DFT results

mBEEF run on YPdAs in P31m, neutral As vacancy (V_As) (next to 3 Pd and 6 Y), 27-atom cell (remark: doubtful: the moment doesn't fit the electron count, so bands are partly filled on this k-mesh) finished: calculated gap between filled and empty levels = 0.000 eV
r²SCAN run on Ba4CaAl5Sn in P-6m2, neutral Al vacancy (V_Al) (3-fold site), 33-atom cell, from the pure elements finished: formation energy = 1.12 eV
HSE06 run on Ba2ZnBi2 in Cmc2_1 (remark: doubtful: it includes the strain energy of another functional's geometry) finished: formation energy = -0.86 eV/atom
rVV10 run on tetradymite Bi2Te2S, Gd-for-Bi substitution (Gd_Bi), 1 in 14 finished: net spin moment of the cell = 7 μB, largest spin moment on one atom = 6.878 μB
PET-OMat-S (machine-learned potential) run on Mo4CoGaSe7S in R3m finished: transverse speed of sound in a polycrystal = 2.389 km/s, elastic Debye temperature = 293.5 K
r²SCAN+SOC run on Cs2Li2ZrSe4 in C222, neutral Cs vacancy (V_Cs), 36-atom cell finished: calculated widest gap near the Fermi level = 2.962 eV, calculated gap between filled and empty levels = 0.000 eV
PBEsol run on MnCo10Ni in Pmm2 (remark: doubtful) finished: lattice constant a = 2.451 Å, lattice constant b = 11.84 Å, lattice constant c = 4.256 Å, density = 9.450 g/cm³, mean distance to the nearest neighbour = 2.422 Å, mean distance from Mn to its 12 nearest neighbours = 2.435 Å
r²SCAN run on Cu2SnS2Se in Cmc21, (110) surface, 11.6 Å film finished: electron affinity = 4.86 eV
SG4 run on Hf3Ta2S2Se8 in Cm, nanosheet, 1 layer (remark: doubtful: it includes the strain energy of another functional's geometry) finished: formation energy = -1.14 eV/atom
r²SCANh run on Hg3ZnS2Se2 in Cmm2 finished: calculated widest gap near the Fermi level = 0.626 eV, calculated gap between filled and empty levels = 0.626 eV
HSE06 run on zinc-blende BeO, N-for-O substitution (N_O), 1 in 27 finished: calculated widest gap near the Fermi level = 6.032 eV, calculated gap between filled and empty levels = 1.341 eV, net spin moment of the cell = 1 μB, largest spin moment on one atom = 0.512 μB; vs measured: undoped BeO (wurtzite, P63mc): band gap 10.6 eV
TPSSh run on Cd3Hg3SeTe5 in Pmm2, neutral Se-on-Hg antisite defect (Se_Hg) (site 2 of 3), 24-atom cell finished: calculated widest gap near the Fermi level = 0.960 eV, calculated gap between filled and empty levels = 0.960 eV
BLYP run on ScNbC2 (11-20) in P6_3/mmc, 6.4 Å film finished: density of states within about 0.2 eV of the Fermi level = 0.333 states/eV per atom
LAK run on ScPd5Sb in P4/mmm finished: density of states within about 0.4 eV of the Fermi level = 0.232 states/eV per atom
PET-OMat-S (machine-learned potential) run on Cd3Hg2Se5 in Cm, Te-for-Se substitution (Te_Se) (site 3 of 5), 1 in 15 finished: substitution energy = 0.31 eV
HSE06 run on Ti2Cu3Si (10-10) in P6_3/mmc, 4.2 Å film (remark: doubtful: the result may have an error that comes from the set-up or the analysis) finished: largest spin moment on one atom = 1.396 μB